Ba1 Si1 (No. 63)
functional: DFT (r2SCAN)
bulk modulus B: 35 GPa

As4 Co1 Fe1 (No. 10)
functional: DFT (r2SCAN)
bulk modulus B: 135 GPa

NaCl-type SrS
functional: DFT (r2SCAN)
bulk modulus B: 52 GPa
expt.: bulk modulus 58 GPa (powder)

Al2 Ir3 Ti3 (No. 123)
functional: DFT (r2SCAN)
bulk modulus B: 192 GPa

FeAlSi (P4mm)
functional: DFT (r2SCAN)
bulk modulus B: 114 GPa

Ca3 Li4 N6 Si2 (No. 12)
functional: DFT (r2SCAN)
bulk modulus B: 107 GPa

Co5 Pt7 (No. 8)
functional: DFT (r2SCAN)
bulk modulus B: 221 GPa

Hf1 S4 Sr2 (No. 61)
functional: r2SCAN+rVV10
bulk modulus B: 64 GPa

Ag2 Gd1 In1 (No. 225)
functional: DFT (r2SCAN)
bulk modulus B: 83 GPa

Cs1 F7 Sc2 (No. 65)
functional: r2SCAN+rVV10
bulk modulus B: 88 GPa

As1 Co2 (No. 38)
functional: DFT (r2SCAN)
bulk modulus B: 171 GPa

Mg3 O6 Ru1 (No. 148)
functional: DFT (r2SCAN)
bulk modulus B: 143 GPa